Simulation summary

Compound; Space group; Case; Theory; Remark; Result; lab value
hexagonal Na6SbBi; P-6m2, no. 187; -1% uniaxial strain along [0001]; revPBE; -; "ΔE vs. the undeformed cell 0.440 meV atom⁻¹; uniaxial stress (tension positive) -0.404 GPa"; -
tetragonal HfZrGeSiO8; I-4, no. 82; +2.25% uniaxial strain along [100]; HSE06@PBE; -; computed minimum direct band gap 6.142 eV; -
SnSc2Se4; -; sheet; rev-vdW-DF2; doubtful; ionization potential (IP) 5.51 eV; -
CdHgZnTe3; Imm2; +1.5% biaxial strain in the (001) plane; CHGNet 0.3.0 (machine-learned potential); -; volume per atom 34.3 Å³/atom; -
delafossite CuRhO2; R-3m; -; DFT (PBEsol); -; "ρ_calc 7.141 g/cm³; mean nearest-neighbour distance 1.877 Å; a 3.071 Å; c lattice constant 16.95 Å; ⟨d⟩ from the Cu site to its 2 NNs 1.823 Å"; a = 3.08, c = 17.09 Å
orthorhombic SnGe; Pmma, no. 51; -; GFN1-xTB (tight binding); -; compression modulus 66 GPa; -
hexagonal TaVCo6; P-6m2, no. 187; at 12 GPa; MS2; -; near-Fermi-level density of states (DOS, window half-width ≈ 0.2 eV) 0.667 states/eV per atom; -
tetragonal PtBi2; I4/mmm, no. 139; -; optB88-vdW; -; near-Fermi-level density of states (DOS, window half-width ≈ 0.2 eV) 0.488 states/eV per atom; -
hexagonal ZnTe; P63mc, no. 186; -1% uniaxial strain along [0001]; DFT-LDA; -; "ΔE vs. the undeformed cell 0.680 meV atom⁻¹; uniaxial stress (tension positive) -0.788 GPa"; -
osbornite (TiN); -; -0.5% uniaxial strain along [110]; DFT (PBEsol); -; lowest zone-centre optic mode frequency (negative when imaginary) 533.9 cm⁻¹; -
trigonal TaSiC2; P3m1, no. 156; P3m1 order with 12% unlike pairs; DFT (PBEsol); -; E_form -0.03 eV/atom; -
C40 CrSi2; -; +2.4% uniaxial strain along [0001], other dimensions held; HSE06 hybrid DFT; -; computed electronic band gap 1.43 eV; unstrained CrSi2 (P6222): band gap 0.3 eV (approximate)
WMoO6; -; sheet; DFT-LDA; -; vertical distance between the top and bottom atoms 6.279 Å; -
cubic BAs; F-43m; -; GFN1-xTB (tight binding); -; volume per atom 13.1 Å³/atom; volume 13.63 Å³/atom (diffraction)
tetragonal Ba2ZrTiO6; P4/mmm, no. 123; -1.5% uniaxial strain along [001]; DFT (PBE); -; "ΔE vs. the undeformed cell 2.608 meV atom⁻¹; uniaxial stress (tension positive) -3.973 GPa"; -
clinopyroxene MgGeO3; C2/c; -; PBEsol+D3(BJ); -; harmonic mean of the directional hole effective masses 1.944 m_0; -
cubic MgZnGa4O8; F-43m, no. 216; -; DFT (PBE); doubtful: it includes the strain energy of another functional's geometry; E_form -1.93 eV/atom; -
orthorhombic Ge2SSe; Pmn21, no. 31; -; DFT-LDA; -; "harmonic mean of the directional hole effective masses 0.261 m_0; Hill-averaged shear modulus G_H 29.76 GPa; VRH-averaged elastic modulus E 72.54 GPa; ν_H 0.219"; -
monoclinic CsKCr4As4; C2/m, no. 12; at 2 GPa; DFT-LDA; -; near-Fermi-level density of states (DOS, window half-width ≈ 0.2 eV) 0.321 states/eV per atom; -
hexagonal MgGd3AlS7; P63, no. 173; -; PBE+U; -; largest single-site spin moment (m_max) 6.860 Bohr magnetons; -
rhombohedral AsSb; R3m, no. 160; -; r2SCAN meta-GGA; -; volume per atom 26.5 Å³/atom; AsSb (R-3m): volume 25.35 Å³/atom (diffraction)
monoclinic Ir2PtNiSi4; Pm, no. 6; +1.2% uniaxial strain along [100]; RPBE; -; near-Fermi-level density of states (DOS, window half-width ≈ 0.2 eV) 0.262 states/eV per atom; -
rhombohedral Zn5Sn; R32, no. 155; at 5 GPa; DFT-LDA; -; near-Fermi-level density of states (DOS, window half-width ≈ 0.2 eV) 0.242 states/eV per atom; -
tetragonal TaP; I41md, no. 109; -1.6% uniaxial strain along [100]; r2SCAN meta-GGA; -; "ΔE vs. the undeformed cell 3.478 meV atom⁻¹; uniaxial stress (tension positive) -4.567 GPa"; -
SnZnSe2; -; sheet; SCAN; doubtful; ionization potential (IP) 5.59 eV; -
cubic TaGe; F-43m, no. 216; -; DFT (PBEsol); -; volume per atom 24.2 Å³/atom; -
orthorhombic Bi2RuAlO6; Pmm2, no. 25; on the lattice of Bi2RuFeO6; DFT (PBE); -; "near-Fermi-level density of states (DOS, window half-width ≈ 0.2 eV) 0.396 states/eV per atom; spin polarisation near the Fermi level -55.88 %; largest single-site spin moment (m_max) 0.317 Bohr magnetons"; -
rhombohedral MnTe; R-3m, no. 166; -; DFT (PBE); -; net spin moment 0.00 μB per atom; -
Ru3NiSi8; Pmmm; -; DFT (PBE); -; E_form -0.28 eV/atom; -
Ge2BiGaTe5; P3m1; P3m1 order with 20% unlike pairs; rev-vdW-DF2; -; volume per atom 29.0 Å³/atom; -
MAX-phase Zr2InN; -; -; r2SCAN meta-GGA; -; E_form -1.25 eV/atom; -
rhombohedral CuInI4; R-3m, no. 166; -; optB88-vdW; -; volume per atom 34.0 Å³/atom; -